DFT results

RPA@PBEsol run on FeCo2Ga in Fm-3m (remark: doubtful: it includes the strain energy of another functional's geometry) finished: E_form = -0.25 eV per atom [expt.: formation enthalpy -103.2 kJ/mol (powder, 298 K, high-temperature direct synthesis calorimetry)]
rVV10 run on tetragonal ReFe4 in #139 (remark: doubtful: it includes the strain energy of another functional's geometry) finished: E_form = 0.02 eV per atom
hybrid DFT (HSE06) run on monoclinic MgRuGe2O6 in #12 finished: E_form = -1.49 eV per atom
DFT-LDA run on tetragonal CaPdGa2Sn in #107 finished: E_form = -0.61 eV per atom
rVV10 run on rhombohedral Sr2CuZn in #160 finished: E_form = -0.19 eV per atom
vdW-DF-cx run on Mg2PtRhCu4 in I4/mmm finished: E_form = -0.27 eV per atom
DFT (r2SCAN) run on monoclinic BeSn2ZnTe4 in #12 finished: E_form = -0.12 eV per atom
hybrid DFT (HSE06) run on orthorhombic Zr2Zn3Ga in #25 (remark: doubtful: it includes the strain energy of another functional's geometry) finished: E_form = -0.43 eV per atom
DFT (r2SCAN) run on monoclinic K2ZnCdSTe2 in #8 finished: E_form = -0.98 eV per atom
SCAN run on rhombohedral Mg3ZrRh4 in #166 (remark: doubtful: it includes the strain energy of another functional's geometry) finished: E_form = -0.78 eV per atom
hybrid DFT (HSE06) run on Heusler MgYZn2 finished: E_form = -0.36 eV per atom
DFT (PBEsol) run on orthorhombic Al3PSb2 in #25 finished: E_form = -0.22 eV per atom
PET-OMAD-S (machine-learned potential) run on hexagonal WNb3C4 in #187 finished: E_form = -0.27 eV per atom
PET-OMat-S (machine-learned potential) run on MgSn3Se4 in Cmmm finished: E_form = -0.60 eV per atom
DFT (r2SCAN) run on orthorhombic Y2PdAuAl4 in #38 finished: E_form = -0.81 eV per atom
mBEEF run on tetragonal LaRuCoB2 in #119 finished: E_form = -0.43 eV per atom